Task: estimate the PET-OMAD-S (machine-learned potential) result for InAlPAs (P3m1) (-2.4% (0001) biaxial strain, out-of-plane dimension fixed) (remark: without LO-TO splitting).
Answer: highest Γ-point phonon frequency 412 cm^-1

Q: What does r²SCAN give for rock-salt tin telluride?
A: The incompressibility is 44 GPa.
When it is measured, the bulk modulus is 44.7 GPa (cubic, single crystal, 150 K, from single-crystal elastic constants).

Q: What does GFN1-xTB (tight binding) give for W₃VS₈ (Pmm2) (uniaxially strained by +1.6% along [100])?
A: The volume is 16.7 A^3/atom.

Q: What does GGA-PBE give for GaAl3N4 (P3m1)?
A: The min. optical phonon freq. at Γ (imag. as negative) is 131.1 cm^-1 and the mean high-frequency relative permittivity is 4.839.

Q: What does PET-OMat-S (machine-learned potential) give for SrSi₆N₈ (Imm2)?
A: The volume is 12.0 A^3/atom.
Experiment gives it a volume of 11.64 Å³/atom (diffraction).

Q: What does LDA give for VSe (P63/mmc) (on the lattice of VS)?
A: The density of states N(E) averaged over approximately E_F ± 0.2 eV is 0.616 states/eV per atom and the Fermi-surface average of v_F is 4.036 10⁵ m/s.

Q: What does MACE-MPA-0 (machine-learned potential) give for a two-dimensional crystal of CaCuCl₄?
A: The min. optical phonon freq. at Γ (imag. as negative) is -124.5 cm^-1.

Q: What does GGA-PBE give for KRbAu2 (Fm-3m) (-1.6% biaxial strain in the (001) plane)?
A: The theoretical density is 6.317 g cm⁻³, the nearest-neighbor distance averaged over all atoms is 3.538 Å, the shortest K–neighbor distance in the first coordination shell is 3.538 Å, the largest K–ligand distance in the first coordination shell is 3.538 Å and the lattice strain Δd/d_0 of the (001) planes is 1.158 %.